compound, symmetry, system, method, remark, cell volume per atom [Å^3/atom], experiment
zirconium(IV) telluride (ZrTe₂), No. 166, +1% biaxial strain in the (0001) plane, r2SCAN+rVV10, -, 32.7, -
TaTe2H, R3m, -, rev-vdW-DF2, -, 20.5, -
In2GaAlAs4, R3m, -, DFT (r2SCAN), -, 25.6, -
Li₂SnI₆, No. 148, -, PET-OMAD-S+D3(BJ) (machine-learned potential), -, 30.2, -
AgSeF₆, No. 225, -, DFT (LDA), -, 17.1, -
wolframite-type scandium orthoniobate, No. 13, +1% biaxial strain in the (001) plane, DFT (PBEsol), -, 11.6, -
CdYSn₂, No. 123, -, PET-MAD-S 1.6 (machine-learned potential), -, 24.7, -
GaAl2PAs2, I-4m2, -1% uniaxial strain along [001], vdW-DF3-opt1, -, 22.0, -
B19 TiAu, Pmma, +0.5% biaxial strain in the (001) plane, AM05, -, 16.4, unstrained TiAu (Pm-3m): volume = 17.23 Å³/atom (diffraction)
RbLiCdSe2, I-4m2, -, rMS-RPBEl, -, 29.2, -
CsGaPH, No. 156, -, PET-MAD-S 1.6 (machine-learned potential), -, 22.9, -
BaZnTiSe₄, No. 125, -, SevenNet-0 (machine-learned potential), -, 30.2, -
zirconium monotelluride (ZrTe), No. 129, +1.2% biaxial strain in the (001) plane, r2SCAN+D3(BJ), -, 25.4, unstrained ZrTe (P-6m2): volume = 23.63 Å³/atom (diffraction)
W₃Cu, No. 71, -, DFT (PBEsol), -, 14.8, -
Ba₂CaB₂Se₅S, No. 1, -, SevenNet-l3i5+D3(BJ) (machine-learned potential), -, 26.4, -
CaZnO₂, No. 115, -, r2SCAN-L, -, 13.1, -
WSiC2, R3m, -, DFT (r2SCAN), -, 11.6, -
alpha-dibismuth tritelluride, -, -1.2% uniaxial strain along [1-100], PET-OMat-S+D3(BJ) (machine-learned potential), -, 33.7, unstrained Bi2Te3 (R-3m): volume = 33.95 Å³/atom (diffraction)
SrSe₄, No. 65, -, r2SCAN+rVV10, -, 28.2, -
Zr₂RhAu, No. 123, -, PET-MAD-S 1.6 (machine-learned potential), doubtful: it relaxed to a cell whose proportions differ from the given one's by over 8%, 18.9, -
Sr₂Cu₂Zn, No. 71, -, DFT (PBEsol), -, 23.6, -
RbCsAg₂Au₂P₂, No. 5, -, PET-OMat-S (machine-learned potential), -, 33.6, -
In₄SiGe₃P₄, No. 8, -, PET-MAD-S 1.6 (machine-learned potential), -, 24.6, -
LuWO₄, No. 65, -, MACE-MPA-0 (machine-learned potential), -, 13.1, -
Ir₃Zn, No. 123, -, DFT (PBEsol), -, 13.9, -
BaCaBiSbO₆, No. 146, -, DFT (PBEsol), -, 14.8, -
In₃GaNP₂As, No. 6, -, HSE03, -, 22.0, -
RuCuAl₄, No. 166, -, revTPSS, -, 16.2, -
LaIrPt, No. 74, -, DFT (r2SCAN), -, 19.4, -
In3Al2P5, I-4m2, -1% biaxial strain in the (001) plane, rVV10, -, 24.0, -
Xe, P63/mmc, at 3 GPa, sX-LDA, -, 40.8, -
bismuth sulphide (Bi₂S₃), No. 167, +0.8% uniaxial strain along [0001], rSCAN, -, 27.7, unstrained Bi2S3 (Pnma): volume = 25.11 Å³/atom (diffraction)